Simulation summary

crystal & space group & system & theory & result & experiment \\
\hline
Mo$_{2}$Bi$_{3}$SbO$_{12}$ & P1, triclinic & - & hybrid DFT (HSE06) & computed E$_{g}$ 2.8 eV & - \\
Al$_{2}$Ba$_{2}$O$_{5}$ & Pbca, orthorhombic & temperature: 300 & Boltzmann equation in PBEsol & average lattice thermal conductivity at 300 K from the Boltzmann transport equation (PBEsol) 1.37 W/mK; PBEsol Boltzmann-transport lattice thermal conductivity κ$_{l}$ along the lowest-κ direction at 300 K 0.81 W/mK; ratio of κ$_{ph}$ in the most conductive direction to that in the least conductive (300 K, Boltzmann equation, PBEsol) 2.26; phonon ⟨Γ/ω⟩ at 300 K (PBEsol, BTE) 2.82 %; interband tunnelling share of κ$_{lat}$ at 300 K (Boltzmann equation, PBEsol functional) 37.33 % & - \\
CuCeRbSe$_{3}$ & Cmcm, orthorhombic & - & r2SCAN+rVV10 & computed E$_{g}$ 0.8 eV & - \\
NiHgO$_{2}$ & R$\bar{3}$m, rhombohedral & - & DFT (r2SCAN) & density ρ 9.51 g/cm^3; energy above the convex hull of competing phases 12 meV per atom; crystal binding energy relative to isolated atoms 3.48 eV atom⁻¹ & - \\
Al$_{2}$SrGe$_{2}$ & P$\bar{3}$m1, trigonal & - & DFT (r2SCAN) & net transport spin polarization along the majority-spin direction 0.00 %; lowest intraband plasma frequency over all polarization directions 0.48 eV; maximum plasma frequency over all directions 0.93 eV; resistivity–MFP product 272.6 10⁻¹⁶ Ω m²; resistivity × electron MFP, best axis 213.2 10⁻¹⁶ Ω m²; (ρλ)_max (worst axis) 615.1 10⁻¹⁶ Ω m² & - \\
Mg$_{2}$PN$_{3}$ & Cmc2$_{1}$, orthorhombic & - & phonons at Γ and the response to a field (r2SCAN) & ε$_{static}$ as supplied to AMSET 9.3; effective phonon energy for polar optical scattering 90 meV & - \\
Al$_{3}$Sm$_{5}$BaSi$_{9}$ON$_{20}$ & P1, triclinic & - & hybrid DFT (HSE06) & formation enthalpy -1.5 eV atom⁻¹ & - \\
HgRbCl$_{3}$ & Pnma, orthorhombic & - & r2SCAN+rVV10 & computed E$_{g}$ 3.2 eV & - \\
(010) Nd$_{5}$AsS$_{5}$ surface & C2/m, monoclinic & - & DFT (r2SCAN) & WF 2.9 eV & - \\
(012) GaLaTe$_{2}$ surface & P2$_{1}$/m, monoclinic & - & DFT (r2SCAN) & E$_{surf}$ 0.4 J m⁻² & - \\
AuCd-type IrMo & - & - & DFT (r2SCAN) & V/N 15 Å³/atom & volume = 14.64 Å³/atom (diffraction) \\
LuYO$_{4}$ & P3m1, trigonal & - & hybrid DFT (HSE06) & magnetic moment per atom 0.0 μB/atom & - \\
Ba$_{5}$GeBr$_{5}$ & C2/m, monoclinic & - & DFT (r2SCAN) & magnetic moment per atom 0.0 μB/atom & - \\
In$_{4}$HgAs$_{4}$Se & R3m, rhombohedral & - & HSE06 with spin-orbit coupling where it matters, at 300 K & conduction-band DOS effective mass from HSE06 0.03 m₀ & - \\
Zr$_{2}$CrO$_{6}$ & P$\bar{1}$, triclinic & - & Boltzmann equation in r2SCAN+U & coherence fraction κ$_{C}$/κ$_{L}$ at 300 K (r2SCAN+U, BTE) 6.36 %; mean fractional linewidth ⟨Γ/ω⟩ at T = 300 K from the r2SCAN+U phonon Boltzmann equation 2.53 % & - \\
Cd$_{3}$TeSe$_{2}$ & Cc, monoclinic & temperature: 300 & Boltzmann equation in r2SCAN+rVV10 & average κ$_{lat}$ (r2SCAN+vdW, 300 K) 3.19 W/mK; lattice thermal conductivity along the least conductive direction at 300 K (BTE, r2SCAN) 3.05 W/mK; max-to-min anisotropy ratio of the phonon thermal conductivity at 300 K from r²SCAN BTE calculations 1.09; average phonon linewidth-to-frequency ratio at 300 K from the Boltzmann transport equation with r2SCAN 3.16 %; relative coherence contribution to the lattice thermal conductivity at 300 K (BTE, r2SCAN) 4.95 % & - \\
HgAg$_{2}$SiTe$_{4}$ & I$\bar{4}$, tetragonal & - & r2SCAN+rVV10 & V/N 31 Å³/atom & - \\
AlLiGeTe$_{4}$ & I$\bar{4}$, tetragonal & - & hybrid DFT (HSE06) & computed minimum direct band gap 2.12 eV & - \\
(114) Al$_{3}$Cu$_{13}$ surface & P4/mmm, tetragonal & - & DFT (r2SCAN) & E$_{surf}$ 1.5 J m⁻² & - \\
ScNbNi2Sn2 & R3m & - & HSE06 with spin-orbit coupling where it matters, over all directions & electron effective mass m* 0.59 m₀ & - \\
Sn$_{3}$FeMn$_{2}$ & Cmmm, orthorhombic & - & DFT (r2SCAN) & magnetic moment per atom 0.0 μB/atom & - \\
Zr3PdC & Cmcm & (010) surface & DFT (r2SCAN) & WF 3.7 eV & - \\
Co2GaGe2 & P-3m1 & - & DFT (r2SCAN) & density ρ 8.23 g/cm^3; energy above the convex hull of competing phases 50 meV per atom; crystal binding energy relative to isolated atoms 4.08 eV atom⁻¹; total DOS at the Fermi energy 0.30 per eV per atom & - \\
Zr3SnO8 & P-43m & - & DFT (PBEsol) & compression modulus 222 GPa & - \\
MgCdZn2Se4 & I-42m & - & Boltzmann equation in r2SCAN+rVV10 & relative coherence contribution to the lattice thermal conductivity at 300 K (BTE, r2SCAN) 1.52 %; max-to-min anisotropy ratio of the phonon thermal conductivity at 300 K from r²SCAN BTE calculations 1.11; lattice thermal conductivity along the least conductive direction at 300 K (BTE, r2SCAN) 6.58 W/mK; average phonon linewidth-to-frequency ratio at 300 K from the Boltzmann transport equation with r2SCAN 1.12 %; average κ$_{lat}$ (r2SCAN+vdW, 300 K) 7.07 W/mK & - \\
La$_{3}$AsO & Pm$\bar{3}$m, cubic & - & r2SCAN+rVV10 & magnetic moment per atom 0.0 μB/atom & - \\
pyrochlore Y2Ge2O7 & Fd-3m & - & hybrid DFT (HSE06) & phonon thermal conductivity along a at 300 K from the BTE with HSE06 force constants 6.39 W/mK; lattice thermal conductivity along the b axis at 300 K from the Boltzmann transport equation with HSE06 6.39 W/mK; HSE06 lattice thermal conductivity κ$_{lat}$ in the c direction at 300 K from the phonon Boltzmann equation 6.39 W/mK; thermal-conductivity-weighted median phonon mean free path at 300 K from HSE06 BTE calculations 39.2 nm; mean phonon thermal conductivity κ$_{ph}$ at 300 K for isotopically pure material (Boltzmann transport, HSE06) 6.43 W/mK; 4ph share of the total scattering rate of heat-carrying phonons at 300 K (HSE06 phonon BTE) 11.9 % & - \\
In$_{2}$Zn$_{5}$Te$_{8}$ & I$\bar{4}$m2, tetragonal & - & hybrid DFT (HSE06) & computed E$_{g}$ 1.5 eV & - \\
post-titanite CaGe$_{2}$O$_{5}$ & - & - & r2SCAN with independent particles and HSE06's gap, at long wavelengths & independent-particle birefringence Δn in the long-wavelength limit 0.064; independent-particle refractive index in the long-wavelength limit 1.85 & - \\
AuSc$_{3}$ & Cmcm, orthorhombic & - & DFT (PBEsol) & formation enthalpy -0.4 eV atom⁻¹ & - \\
ZnIn2SeS3 & P2/m & (001) surface & DFT (r2SCAN) & E$_{surf}$ 0.0 J m⁻² & - \\
(21$\bar{3}$1) omega-Hf surface & - & - & DFT (r2SCAN) & E$_{surf}$ 2.1 J m⁻² & - \\